Calculated properties

When NiPtCoAl (space group Pmmm, no. 47) (-1% uniaxial strain along [001]) is calculated with DFT-LDA, the electronic DOS in a window of about ±0.2 eV centered on the Fermi energy is 1.099 states/eV per atom, the ⟨v_F⟩ is 2.386 10⁵ m/s, the electron spin polarization in an energy window around E_F is -42.41 % and the highest spin moment of any atom is 1.075 Bohr magnetons.
Experimentally, ZrCl4 (P2/c) has a volume of 27.82 Å³/atom (diffraction). When ZrCl4 (space group P2/c, no. 13) is calculated with PBE+D3(BJ) (remark: doubtful), the mean atomic volume is 27.6 Å³ per atom.
When Al3Cu2Ag2 (space group I4mm, no. 107) is calculated with r2SCAN meta-GGA, the mean atomic volume is 14.5 Å³ per atom.
When GaAl2H9 (space group P-3m1) is calculated with revPBE (remark: doubtful: it includes the strain energy of another functional's geometry), the E_f is 0.16 eV/atom.
When In (space group P6/mmm, no. 191) is calculated with PW91, the electronic DOS in a window of about ±0.2 eV centered on the Fermi energy is 0.566 states/eV per atom and the ⟨v_F⟩ is 13.21 10⁵ m/s.
As measured, AlRu (Pm-3m) has a shear modulus of 106 GPa (polycrystal, experimental column of Table 8) and a Young's modulus of 267 GPa. We ran DFT-LDA on B2 AlRu (space group Pm-3m, no. 221) and found that its electronic DOS in a window of about ±0.2 eV centered on the Fermi energy is 0.749 states/eV per atom, its ⟨v_F⟩ is 5.836 10⁵ m/s, its shear modulus (VRH average) is 120.9 GPa, its Young's modulus (Voigt–Reuss–Hill average) is 309.0 GPa, its stiffness matrix element C11 is 359.0 GPa and its stiffness matrix element C12 is 168.3 GPa.
When unstrained AlN (P63mc) is measured, the band gap is 6.0 eV (direct). We ran DFT-LDA on w-AlN (+2% uniaxial strain along [11-20]) and found that its calculated E_gap is 4.45 eV.
When ZrMo3C2N2 (space group P-3m1) (+3% biaxial strain in the (11-20) plane, other dimensions held) is calculated with DFT-LDA, the electronic DOS in a window of about ±0.2 eV centered on the Fermi energy is 0.400 states/eV per atom.
When hexagonal close-packed Al (+1.5% shear strain between [1-100] and [11-20]) is calculated with DFT (PBE) (remark: doubtful: the differences between the cells may be largely numerical noise or rounding), the electronic DOS in a window of about ±0.2 eV centered on the Fermi energy is 0.416 states/eV per atom and the ⟨v_F⟩ is 15.06 10⁵ m/s.
We ran DFT (PBE) on MoVS5 (space group I4mm, no. 107) and found that its electronic DOS in a window of about ±0.2 eV centered on the Fermi energy is 0.672 states/eV per atom.
We ran DFT-LDA on AlPO4 (space group Pnma, no. 62) and found that its hole eff. mass (directional harmonic avg.) is 1.711 mₑ.
When In5Sb4Bi (space group R3m, no. 160) (+2.4% biaxial strain in the (0001) plane) is calculated with PBE+D3(BJ), the mean atomic volume is 37.2 Å³ per atom.